Calculated properties

DFT (PBEsol) gives tetragonal Al₃P₂Sb (I-4m2, tetragonal) a computed minimum direct band gap of 1.130 eV.

r2SCAN+rVV10 predicts that orthorhombic Ag₂GeTe₂Se (Cmc2₁, orthorhombic) (on the lattice of Ag2GeTe2S) has a computed minimum direct band gap of 0.494 eV.

hybrid DFT (HSE06) gives Sr3PBr3 (Pm-3m) a computed minimum direct band gap of 2.321 eV and a hole effective mass (harmonic mean over directions) of 0.438 m₀.

hybrid DFT (HSE06) predicts that trigonal MgCd₂SSe₂ (P3m1, trigonal) has a computed minimum direct band gap of 1.776 eV.

mTASK predicts that orthorhombic Li₂GeSe₂Te (Imm2, orthorhombic) (-1.5% biaxial strain in the (001) plane) has a computed minimum direct band gap of 2.333 eV.

DFT (PBEsol) gives RbAg3Te2 (P-3m1) a computed minimum direct band gap of 1.826 eV.

DFT (LDA) predicts that ZnO (I4/m) has a computed minimum direct band gap of 1.075 eV. Measurements on ZnO (wurtzite, P63mc) find a band gap of 3.37 eV (bulk).

EV93 predicts that monoclinic YAgSe₂ (C2, monoclinic) has a computed minimum direct band gap of 2.222 eV.

DD-RSH-CAM gives rhombohedral ordered Sc₀.₅In₀.₅N (R3m, rhombohedral) a computed minimum direct band gap of 2.386 eV.

TASK predicts that 2H-SiC (+1% uniaxial strain along [11-20], other dimensions held) has a computed minimum direct band gap of 4.952 eV. Experimentally, unstrained SiC (3C, F-43m) has a smallest direct gap of 5.8 eV (X5v-X1c critical point transition, assigned with band calculation, reflectivity).

HSEsol predicts that rhombohedral GaAlB₃N₅ (R3m, rhombohedral) (+1.5% biaxial strain in the (0001) plane) has a computed minimum direct band gap of 5.102 eV, a strain-induced change in total energy of 7.113 meV atom⁻¹ and an average in-plane stress (tensile positive) of 9.605 GPa.

hybrid DFT (HSE06) predicts that monoclinic SrMg₃SnN₄ (Cm, monoclinic) (+0.75% biaxial strain in the (001) plane) has a computed minimum direct band gap of 2.130 eV, a strain-induced change in total energy of 0.792 meV atom⁻¹ and an average in-plane stress (tensile positive) of 1.181 GPa.

DFT (PBEsol) gives tetragonal ordered Hf₀.₅Zr₀.₅O₂ (P-4m2, tetragonal) (at 2.5 GPa) a computed minimum direct band gap of 4.334 eV.

hybrid DFT (HSE06) predicts that tetragonal CdSiSb₂ (I-42d, tetragonal) has a computed minimum direct band gap of 0.818 eV.

hybrid DFT (HSE06) predicts that trigonal ordered Sc₀.₅Ga₀.₅N (P3m1, trigonal) (-4.5% uniaxial strain along [1-100], other dimensions held) has a computed minimum direct band gap of 3.682 eV, a strain-induced change in total energy of 23.14 meV atom⁻¹ and a uniaxial tensile stress (negative in compression) of -12.91 GPa.

LAK gives Fe2Al3Ga (C2) (+0.5% biaxial strain in the (001) plane) a computed minimum direct band gap of 0.707 eV.

rSCAN gives Li3PSe3S (Cm) a computed minimum direct band gap of 2.427 eV.

GLLB-SC predicts that monoclinic CaBeSe₂ (Cm, monoclinic) has a computed minimum direct band gap of 3.868 eV.

B3LYP gives HfSn3SSe7 (P3m1) (+1.2% biaxial strain in the (0001) plane) a computed minimum direct band gap of 2.011 eV.

TASK gives Sr2ZnNAs (P21/m) (on the lattice of Ba2ZnNAs) a computed minimum direct band gap of 1.707 eV.

HISS predicts that rhombohedral NaYSSe (R3m, rhombohedral) has a computed minimum direct band gap of 4.256 eV, a hole effective mass (harmonic mean over directions) of 0.555 m₀, a Voigt–Reuss–Hill shear modulus of 30.01 GPa, a Young's modulus (Voigt–Reuss–Hill average) of 73.85 GPa, an elastic stiffness coefficient c11 of 105.9 GPa and an elastic stiffness coefficient c12 of 27.73 GPa.

DFT (LDA) predicts that tetragonal ScHfTaO₆ (P4₂nm, tetragonal) (+3% uniaxial strain along [100]) has a computed minimum direct band gap of 3.389 eV.

optB88-vdW gives trigonal SrSc₂ZrO₆ (P-3m1, trigonal) a computed minimum direct band gap of 3.267 eV.

DD-RSH-CAM gives orthorhombic Ca₃MgF₈ (Immm, orthorhombic) a computed minimum direct band gap of 13.49 eV.

RS-DDH predicts that rhombohedral GaAl₃BAs₅ (R3m, rhombohedral) (-1.5% biaxial strain in the (0001) plane) has a computed minimum direct band gap of 0.874 eV.

optB88-vdW gives hexagonal LiO (P-6m2, hexagonal) (+1.5% shear strain between [0001] and [11-20]) a computed minimum direct band gap of 2.496 eV. When unstrained LiO (P63/mmc) is measured, the optical gap is 3.0 eV (powder, 295 K, UV/Vis diffuse reflectance).

hybrid DFT (HSE06) predicts that rhombohedral Ba₃Lu₄O₉ (R3, rhombohedral) (-0.75% uniaxial strain along [1-100]) has a computed minimum direct band gap of 5.016 eV. In the lab, unstrained Ba3Lu4O9 (R3) shows a band gap of 5.64 eV (powder, diffuse reflectance).

DFT (r2SCAN) gives KNaTl2I4 (P2/m) a computed minimum direct band gap of 3.263 eV.

DD-r2SCANH gives ZnTe (F-43m) (-1.6% uniaxial strain along [111]) a computed minimum direct band gap of 2.450 eV. In the lab, unstrained ZnTe (F-43m) shows a band gap of 2.39 eV (2 K).

QSGW predicts that rhombohedral AuSbF₆ (R-3, rhombohedral) has a computed minimum direct band gap of 5.221 eV.

B3LYP predicts that orthorhombic InGa₂AlSb₄ (Amm2, orthorhombic) (-3% biaxial strain in the (100) plane) has a computed minimum direct band gap of 1.066 eV.

DD-RSH-CAM predicts that tetragonal GaAl₂P₂Sb (I-4m2, tetragonal) (at 2 GPa) has a computed minimum direct band gap of 1.716 eV.